Computed values

With PBE, we obtain for tetragonal Ag₃Br₂Cl₂Li (P4mm) (+2% [100] uniaxial strain) a c of 11.26 Å, a density of 5.060 g/cm^3, a mean nearest-neighbour distance of 2.691 Å, a shortest Cl–neighbor distance in the first coordination shell of 2.453 Å, a d_max from Cl to its first coordination shell of 2.863 Å and an average strain perpendicular to the loading direction of -0.819 %.

With BLYP, we obtain for cubic Ca₃F₈Pb (Pm3̄m) a calculated direct gap E_g,dir of 5.744 eV.

Calculations on orthorhombic Ge₂N₂O (Cmc2₁) ((100) biaxial strain, ε = +2%) with PBE yield a d_max from Ge to its first coordination shell of 1.864 Å and a lattice strain Δd/d_0 of the (100) planes of -0.883 %.

Calculations on GeSi7 (R3m) (-2% biaxial strain in the (0001) plane) with Tersoff (force field) yield a strain energy of 11.01 meV per atom and a ⟨σ_∥⟩ (tension positive) of -4.423 GPa.

With PBE, we obtain for monoclinic ordered Cd₀.₄Hg₀.₂Zn₀.₄S (Cm) (+1% [010] uniaxial strain) a strain energy of 0.386 meV per atom and a σ (uniaxial, tension positive) of 0.590 GPa.

With PBE, we obtain for rhombohedral Cr₃FeSi₄ (R3) ((0001) biaxial strain, ε = +1.2%) a V/N of 12.1 Å3/atom.

With optB88-vdW, we obtain for tetragonal Cd₂Ge₂Sr (I4/mmm) a density of states N(E) averaged over approximately E_F ± 0.2 eV of 0.412 states/eV per atom.

Calculations on tetragonal Sc₂SiZn (P4/mmm) (external pressure of 6 GPa) with WC yield a density of states N(E) averaged over approximately E_F ± 0.2 eV of 0.621 states/eV per atom and a mean Fermi speed of 2.951 10⁵ m/s.

Calculations on CSiO4 (P321) with MS2 (remark: doubtful: it includes the strain energy of another functional's geometry) yield an enthalpy of formation of -1.54 eV atom⁻¹.

Calculations on cubic ordered InAs₀.₇₅P₀.₂₅ (P4̄3m) with HSE06 yield a calculated band gap E_g of 0.44 eV.

Calculations on trigonal MoS₄V (P3̄m1) (-1% [11̄00] uniaxial strain) with PBE+D3(BJ) yield a calculated band gap E_g of 0.00 eV.

With PBEsol, we obtain for GeSiO4 (Fmmm) (at 6 GPa) a calculated band gap E_g of 4.02 eV.

With PBE, we obtain for monoclinic AlGa₃In₂N₆ (Pm) an enthalpy of formation of -0.35 eV atom⁻¹.

With PET-OMat-S (machine-learned potential), we obtain for rhombohedral AlGa₅N₆ (R3) a Hill-averaged shear modulus G_H of 114.9 GPa, a Young's modulus E in the Hill approximation of 281.7 GPa, an elastic tensor component C11 of 336.9 GPa, an elastic tensor component C12 of 105.9 GPa, an elastic tensor component C13 of 73.04 GPa and an elastic tensor component C33 of 366.5 GPa.

With PBE, we obtain for CaCdZnS3 (P3m1) (-2% biaxial strain in the (0001) plane) a V/N of 25.0 Å3/atom.

Calculations on trigonal GaN₄Y₃ (P3m1) with PBEsol (remark: without LO-TO splitting) yield a top zone-centre optical mode of 586 1/cm.

In the lab, PbSe (Fm-3m) shows a volume of 28.45 Å³/atom (120 K, diffraction). Calculations on rock-salt PbSe (Fm-3m) with LDA yield a V/N of 27.4 Å3/atom.

With LDA, we obtain for cubic PbSn (Pm3̄m) an enthalpy of formation of 0.04 eV atom⁻¹.

With PBEsol, we obtain for SiSn (P63/mmc) a density of states N(E) averaged over approximately E_F ± 0.2 eV of 0.517 states/eV per atom, a mean Fermi speed of 10.60 10⁵ m/s, a Hill-averaged shear modulus G_H of 25.15 GPa, a Young's modulus E in the Hill approximation of 67.35 GPa, an elastic tensor component C11 of 86.73 GPa and an elastic tensor component C12 of 50.18 GPa.

With PBEsol, we obtain for HfMoVC2 (R3m) an enthalpy of formation of -0.51 eV atom⁻¹.

With MACE-MPA-0 (machine-learned potential), we obtain for tetragonal MoO₉Re₂ (P4/mmm) ((100) biaxial strain, ε = +2%) a V/N of 14.4 Å3/atom.

Calculations on an isolated sheet of MoS₂ (ε_biax = +2.4% in plane) with RPBE yield a lowest optical-branch frequency at the BZ center (negative for an imaginary mode) of 260.7 1/cm.

With PBEsol, we obtain for tetragonal Co₂HfSi₂ (I4/mmm) ((001) biaxial strain, ε = +0.8%) a lattice strain Δd/d_0 of the (001) planes of -0.645 %.

With r²SCAN+D3(BJ), we obtain for orthorhombic BiCl₂CuO (Cmcm) an enthalpy of formation of -0.91 eV atom⁻¹.

Calculations on orthorhombic CoFeMnNi (Pmmm) (+2% [100] uniaxial strain) with PBEsol yield a lattice constant a of 3.522 Å, a length of lattice vector b of 3.436 Å, a c of 3.450 Å, a density of 9.086 g/cm^3, a mean nearest-neighbour distance of 2.434 Å and a shortest Co–neighbor distance in the first coordination shell of 2.434 Å.

With rev-vdW-DF2, we obtain for a sheet of Hf2TiS3Se3 (remark: doubtful) a conduction band minimum below the vacuum level of 5.45 eV.

With PBE+D3(BJ), we obtain for rhombohedral As₂PbSn (R3m) ((0001) biaxial strain, ε = +0.8%) a lattice strain Δd/d_0 of the (0001) planes of -0.566 %.

Calculations on monoclinic ordered Sc₀.₅In₀.₅N (C2/m) with PBE (remark: doubtful: it includes the strain energy of another functional's geometry) yield an enthalpy of formation of -0.73 eV atom⁻¹.

Experimentally, CrSe (P63/mmc) has a volume of 17.69 Å³/atom (diffraction). With LAK, we obtain for hexagonal CrSe (P6₃/mmc) a V/N of 19.5 Å3/atom.

Calculations on tetragonal ordered Hf₀.₅Ti₀.₅O₂ (I4₁/amd) (keeping the HfSiO₄ lattice) with PBE (remark: without LO-TO splitting) yield a top zone-centre optical mode of 1036 1/cm.

With r²SCAN, we obtain for orthorhombic CPbSnTi (Pmm2) a density of states N(E) averaged over approximately E_F ± 0.2 eV of 0.554 states/eV per atom.

Calculations on cubic CsSrBr3 (Pm-3m) with PBE yield a calculated band gap E_g of 4.17 eV.